First-principles data

With hybrid DFT (HSE06), we obtain for cubic barium titanium trisulfide in Pm-3m a theoretical band gap of 0.3 eV. Experiment gives BaTiS3 (hexagonal room-temperature phase, P63cm) a band gap of 0.3 eV (300 K, scanning tunnelling spectroscopy).

With DFT (r2SCAN), we obtain for tetragonal KCuCoSe2 in I-4m2 a largest atomic moment of 2.21 μB and a magnetisation of 0.00 T.

With r²SCAN+U, we obtain for CrTcO4 in I41md a formation energy of -2.0 eV per atom.

Calculations on TiNb3C2 in Pm with r²SCAN+rVV10 yield a formation energy of -0.6 eV per atom.

Calculations on SrLuMgInSe5 in Cmc21 with hybrid DFT (HSE06) yield a theoretical least direct gap of 1.99 eV.

With the Wannier-Mott model (on r²SCAN's masses and permittivity), we obtain for Cd4GeS6 in Cc a binding energy of the exciton by the Wannier-Mott model of 0.075 eV and a radius of the exciton by the Wannier-Mott model of 17.1 Å.

Calculations on tetragonal BaTiFeAs2 in P42/mmc with DFT (r2SCAN) yield a net magnetic moment of 0.4 μB per atom.

Calculations on tetragonal CaIr4Zn2Ge2 in I4/mmm with DFT (r2SCAN) yield a bulk modulus of 165 GPa.